strained cells' stresses (r2SCAN+rVV10) gives CoPSe [Pbca] a longitudinal elastic constant supplied to AMSET of 299 GPa.
r2SCAN predicts that tetragonal InTi6Zn5 [P4/mmm] has a shear modulus G of 49 GPa and a modulus of elasticity in tension of 129 GPa.
r2SCAN predicts that monoclinic chromium(II,III) fluoride (Cr2F5) [C2/c] has a total magnetic moment per atom of 0.00 μB per atom.
PBE0 predicts that perovskite samarium scandate (remark: 4f levels left out) has a computed band gap Eg of 7.02 eV. Experimentally, SmScO3 (Pnma) has an optical gap of 5.55 eV (from extrapolating the direct absorption edge, at an unstated temperature, by spectroscopic ellipsometry, on a film).
HSE06 predicts that SrZrN2 [R-3m] has a computed minimum direct energy gap of 1.73 eV.
G₀W₀@r2SCAN predicts that cubic ordered Hf0.25Ti0.75N [Pm-3m] has an excited-electron lifetime at 2 eV from one-shot GW of 2.4 fs, an electron λ_inel (2 eV, G₀W₀) of 0.5 nm, an electron λ_inel (5 eV, G₀W₀) of 0.272 nm, a G0W0 quasiparticle lifetime of holes 2 eV below the Fermi level of 3.9 fs and a G0W0 hole inelastic mean free path at 2 eV of 3.0 nm.
r2SCAN+rVV10 predicts that tetragonal Ru2W [I41/amd] has a volume of 14.2 Å3/atom.
Boltzmann equation in r2SCAN+rVV10, with Se's mass set to 32.1 predicts that Zn4SeS3 [P-43m] (temperature: 300, mass of: Se, mass: 32.1) has a wave-like tunneling fraction of the lattice thermal conductivity at 300 K from the Boltzmann transport equation in r2SCAN with the mass of one element altered of 1.20 %, a r2SCAN BTE 4ph share of heat-carrying phonon scattering at T = 300 K with mass substitution on one element of 23.4 %, a mean free path above which phonons carry half of the heat at 300 K (Boltzmann transport equation, r²SCAN, altered mass for one element) of 311.6 nm, a r2SCAN phonon thermal conductivity in the a direction at 300 K from Boltzmann transport theory with one element's mass artificially altered of 32.79 W/mK, a κL along b at 300 K (r2SCAN, phonon BTE, modified mass for one element) of 32.79 W/mK and a phonon thermal conductivity in the c direction at 300 K from the BTE with r2SCAN force constants and one element assigned a different mass of 32.79 W/mK.
r2SCAN+U gives Mn2Cr3O12 [P21/c] a shear modulus G of 27 GPa and a modulus of elasticity in tension of 62 GPa.
r2SCAN predicts that orthorhombic GeMg2N4Si [Pmn21] has a formation energy of -1.00 eV/atom.
an index that was given by hand gives YMnSi [P4/nmm] (gap: HSE06, wavelength: 365, period: 100, width: 30, height: 150) (remark: with an index that was given by hand) a wire grid polarizer contrast ratio at 365 nm of 25.0 dB, a wire-grid polarizer transmittance at 365 nm of 66 %, a film n at 365 nm of 1.98 and a thin-film extinction coefficient (k) at λ = 365 nm of 2.63.
r2SCAN+U predicts that cubic Ba2NiO6U [Fm-3m] has a shear modulus G of 59 GPa and a modulus of elasticity in tension of 153 GPa.